Simulation summary

Formula, Symmetry, System, experiment, Functional, Remark, Formation energy [eV/atom]
NaLuS2, R-3m, -, -, HSE06+D3, -, -2.12
α-dysprosium sesquisulfide, -, -, -, r2SCAN+D3, -, -2.44
calcium tantalum oxynitride, Pmc21, -, -, B3LYP, -, -2.65
Rb3Ta2AsS11, Cc, -, -, vdW-DF2, -, -0.97
dimorphite (tetraarsenic trisulfide), -, -, -, revPBE, it relaxed far from the starting structure, -0.14
orthorhombic Ruddlesden–Popper La-4310, Cmce, -, -, r2SCAN+U, -, -2.72
Rb2Cu2TiS4, P42/mcm, -, -, r2SCAN+rVV10, -, -1.25
Sc5Ge3, P63/mcm, -, -, BLYP, -, -0.78
half-Heusler LuPtBi, -, -, -, r2SCAN+rVV10, -, -1.09
γ-cuprous iodide, F-43m, structure from r2SCAN with the rVV10 vdW correction, formation enthalpy = -67.8 kJ/mol (298.15 K), RPA, -, -0.31
spinel silver tungsten oxide, -, -, Ag2WO4 (phase not stated): formation enthalpy = -965.71 kJ/mol, SCAN, -, -1.37
tetragonal strontium dicarbide, I4/mmm, -, "formation enthalpy = -84.5 kJ/mol (tetragonal, 298 K)", rVV10, -, -0.10
C16 copper dialuminide, -, -, formation enthalpy = -9.75 kcal/mol (298 K), AM05, -, -0.16
Na2In2SiS6, Cc, -, -, HSE06 hybrid DFT, -, -0.97
chalcopyrite lithium gallium ditelluride, -, -, -, "HSE06, corrected for spin-orbit coupling", -, -0.75
zinc-blende BP, F-43m, -, "formation enthalpy = -115 kJ/mol (give or take 0.024, from β-rhombohedral boron and white phosphorus, at 298 K, by fluorine combustion calorimetry)", r2SCAN0, -, -0.52
Sc5Ga3, P63/mcm, -, "formation enthalpy = -475.2 kJ/mol, or -0.6156 eV/atom (powder, 298 K, direct synthesis calorimetry)", "PET-MAD (a learned potential that was trained on r2SCAN), at its own relaxed structure and not DFT's", -, -0.62
marcasite-type RuAs2, Pnnm, -, -, B3LYP, -, -0.43
C14 ScFe2, P63/mmc, -, -, r2SCAN0, -, -0.08
ThSi2-type barium digermanide, I41/amd, -, -, rev-vdW-DF2, -, -0.57
triniobium octabromide, R-3m, -, -, PBE0, -, -1.12
Mn5Si3-type Y5Si3, -, -, -, SCAN, -, -0.77
wolframite-type MgWO4, P2/c, -, "formation enthalpy = -1517 kJ/mol (298 K, Kubaschewski's thermochemical tables)", "r2SCAN, corrected for spin-orbit coupling", -, -2.65
cotunnite-type barium diiodide, -, -, formation enthalpy = -602 kJ/mol (298 K), HSE06 hybrid DFT, -, -2.02